GGA-PBEsol run on SrCaHf2N4 (P4mm, #99), biaxial ε∥ = +1.6%, (001) plane finished: E_strained − E_unstrained = 5.216 meV per atom, avg. in-plane stress (+ = tension) = 3.256 GPa
SOGGA11 run on IrAgCuAl (F-43m, #216) finished: D(E) averaged from about 0.2 eV below to about 0.2 eV above EF = 0.363 states/eV per atom, average Fermi velocity = 7.384 10⁵ m/s, VRH shear modulus G = 29.51 GPa, E_VRH = 83.59 GPa, elastic modulus C11 = 170.0 GPa, elastic modulus C12 = 164.1 GPa
PET-OMat-S (machine-learned potential) run on InGa3AlSb5 (R3m, #160), biaxial ε∥ = +1%, (0001) plane finished: volume per atom = 31.8 Å3/atom
GGA-PBEsol run on SrSb2SnO6 (R3, #146) finished: a = 6.016 Å, D_calc = 5.343 g/cm^3, mean nearest-neighbour distance = 2.067 Å, minimum distance from O to its nearest neighbors = 2.007 Å, maximum first-shell O–neighbour separation r_max = 2.345 Å
TM run on Cd3HgF8 (Pm, #6) finished: energy relative to the composition-weighted average of HgF2 and CdF2 in their Pnma forms = 1.532 meV per atom
r²SCAN run on PbFe2S4 (I4/m) finished: lowest zone-centre optic mode frequency (negative when imaginary) = -57.75 cm-1
HSE06 run on In3Ga2P4Sb (R3m, #160), biaxial ε∥ = -0.8%, (0001) plane finished: E_strained − E_unstrained = 1.423 meV per atom, avg. in-plane stress (+ = tension) = -1.148 GPa
GGA-PBEsol run on Hg2As3P (Pc, #7) finished: polycrystalline transverse sound velocity = 1.823 km s⁻¹, Debye temperature (elastic) = 205.1 K
HSE06 run on LaNiSb (P63/mmc, #194) (remark: doubtful: it includes the strain energy of another functional's geometry) finished: E_f = -1.05 eV/atom
SevenNet-0+D3(BJ) (machine-learned potential) run on SiSn (P-6m2, #187), external pressure of 0.5 GPa finished: volume per atom = 26.6 Å3/atom
LDA run on RbCdInI6 (P312, #149) (remark: doubtful: it includes the strain energy of another functional's geometry) finished: E_f = -1.03 eV/atom
r²SCAN run on Sr2BrCl3 (P-4m2, #115) finished: E_f = -2.75 eV/atom
M06-SX run on Al3NAs2 (I-4m2, #119) finished: theoretical lowest direct band-gap energy E_dir = 1.194 eV
MS2 run on Ti4C3N (Pm-3m) finished: volume per atom = 9.9 Å3/atom
GGA-PBEsol run on Y2InAl (Amm2, #38) finished: lowest zone-centre optic mode frequency (negative when imaginary) = 92.23 cm-1, electron-phonon coupling parameter = 0.388, electron mean free path λ (300 K) = 3.648 nm
GGA-PBEsol run on Sc2CaSnO6 (R3, #146) finished: ε(0) = 15.7
SCAN run on B1 CdSe, external pressure of 1 GPa finished: volume per atom = 22.5 Å3/atom [experiment: CdSe (P63mc) at ambient pressure: volume = 28.05 Å³/atom (diffraction)]
MACE-MPA-0 (machine-learned potential) run on Na3Ag3Sb2 (R-3m, #166), -1% uniaxial strain parallel to [0001] finished: volume per atom = 26.7 Å3/atom
HSE06 run on Ba4Si3GeO12 (P1, #1) finished: volume per atom = 16.4 Å3/atom
rSCAN run on PdCuAl2 (Fm-3m, #225) finished: E_f = -0.55 eV/atom
PBEsol+DMFT run on TiNb2Al (P42/mmc, #131) finished: largest paramagnetic-state d-shell local moment at long times = 0.269 μ_B, largest instantaneous d-shell magnetic moment = 1.751 μ_B, quasi-particle mass in units of the bare band mass = 1.183
PET-MAD-S 1.6 (machine-learned potential) run on NbTa3 (P42/mmc, #131) finished: volume per atom = 18.5 Å3/atom
r²SCAN run on FeSi2 (P4/mmm), -1% uniaxial strain along [001] finished: lowest zone-centre optic mode frequency (negative when imaginary) = 241.3 cm-1
rSCAN run on RbKCdS2 (I-4m2, #119) finished: volume per atom = 30.5 Å3/atom